Calculated properties

When GaScN2 in Imma is calculated with PET-OMAD-S (machine-learned potential), the ΔE vs. R-3m order is 27.38 meV atom⁻¹.
When a sheet of BiTeI (-1% biaxial strain in its plane) is calculated with PBEsol, the lowest zone-center optical phonon frequency (negative if imaginary) is 67.26 cm-1.
When Ni6Fe3GeSi2 in P-3m1 is calculated with PBE, the calculated band-gap energy is 0.00 eV.
When B2NP in R3m ((0001) biaxial strain, ε = +1.5%) is calculated with optB88-vdW, the calculated band-gap energy is 0.93 eV.
When YGe2SbTe5 in P3m1 (+1.5% biaxial strain in the (0001) plane) is calculated with rev-vdW-DF2, the V/N is 30.8 Å3/atom.
We ran PET-OMAD-S (machine-learned potential) on NiTiSi2 in P4/mmm ((110) biaxial strain, ε = +0.75%) and found that its E_strain is 1.328 meV atom⁻¹ and its mean biaxial stress (tension positive) is 2.276 GPa.
We ran LDA on NiIrSi in F-43m (remark: without LO-TO splitting) and found that its ω_max(Γ) is 270 cm-1.
We ran HSE06@PBE on W4S3Se5 in Cm and found that its calculated band-gap energy is 1.24 eV.
When Y2Mn2O7 in Fd-3m (spins alternating (001) planes) is calculated with PBEsol+U, the total magnetic moment per atom is 0.00 μ_B/atom. Experiment gives Y2Mn2O7 (Fd-3m) a saturation moment per atom of 0.4818 μB (powder, 5 K, magnetization versus field).
We ran PBE+D3(BJ) on ScBiSTe2 in R3m and found that its density of states within about 0.2 eV of the Fermi energy is 0.258 states/eV per atom.
We ran GFN1-xTB (tight binding) on Ru3IrO8 in P2/m (+3% shear strain between [100] and [001]) and found that its E_strain is 3.064 meV atom⁻¹ and its shear component of the stress tensor is 3.235 GPa.
When PdNi2TaTi2Ge3 in Amm2 ((001) biaxial strain, ε = -1.5%) is calculated with SevenNet-l3i5 (machine-learned potential), the E_strain is 5.348 meV atom⁻¹ and the mean biaxial stress (tension positive) is -3.993 GPa.